Simulation summary

ordered NaBr0.75Cl0.25 [Pm-3m, #221], on the lattice of Ag4Br3Cl by PET-MAD-S 1.6 (machine-learned potential) (remark: without LO-TO splitting) -> highest zone-center phonon 195 cm⁻¹
AlB2-type TiB2 [P6/mmm] by DFT (PBEsol) (remark: without LO-TO splitting) -> highest zone-center phonon 903 cm⁻¹
2H-silicon carbide [P6_3mc, #186], -0.75% biaxial strain in the (0001) plane by Vashishta (force field) (remark: without LO-TO splitting) -> highest zone-center phonon 1018 cm⁻¹; vs observed: unstrained SiC (3-layer polytype, F-43m): highest zone-centre phonon 795 cm⁻¹ (Raman)
As1 Au4 F1 [P-43m, #215] by DFT (PBEsol) (remark: without LO-TO splitting) -> highest zone-center phonon 352 cm⁻¹
silicon [C2/m, #12] by GFN1-xTB (tight binding) (remark: without LO-TO splitting) -> highest zone-center phonon 464 cm⁻¹; vs observed: Si (diamond, Fd-3m): highest zone-centre phonon 519.5 cm⁻¹ (Raman)
As1 I1 Zn2 [P3m1, #156] by MACE-MPA-0+D3(BJ) (machine-learned potential) (remark: without LO-TO splitting) -> highest zone-center phonon 238 cm⁻¹
gray antimony (Sb), -1% biaxial strain in the (0001) plane by MACE-MPA-0 (machine-learned potential) (remark: without LO-TO splitting) -> highest zone-center phonon 166 cm⁻¹; vs observed: unstrained Sb (rhombohedral beta-phase (grey arsenic type), R-3m): highest zone-centre phonon 149.2 cm⁻¹ (Raman spectroscopy)
beta-Ge3N4 [P63/m], +1.5% biaxial strain in the (0001) plane by DFT (PBEsol) (remark: without LO-TO splitting) -> highest zone-center phonon 865 cm⁻¹; vs observed: unstrained Ge3N4 (Fd-3m): highest zone-centre phonon 856 cm⁻¹ (powder, Raman spectroscopy)
B4 Mo1 Ta1 [Pmmm, #47] by MACE-MPA-0 (machine-learned potential) (remark: without LO-TO splitting) -> highest zone-center phonon 771 cm⁻¹
Sc4GaN5 [R-3m] by PET-MAD-S 1.6 (machine-learned potential) (remark: without LO-TO splitting) -> highest zone-center phonon 693 cm⁻¹
zinc-blende Si0.5Ge0.5 [F-43m, #216], -2% uniaxial strain along [111] by DFT (LDA) (remark: without LO-TO splitting) -> highest zone-center phonon 427 cm⁻¹; vs observed: Si0.5Ge0.5 (diamond-type random alloy, Fd-3m): highest zone-centre phonon 490 cm⁻¹ (film, 300 K, Raman scattering)
Ge2 Ni1 Ru1 [P4/mmm, #123], -1.5% biaxial strain in the (001) plane by SevenNet-0 (machine-learned potential) (remark: without LO-TO splitting) -> highest zone-center phonon 182 cm⁻¹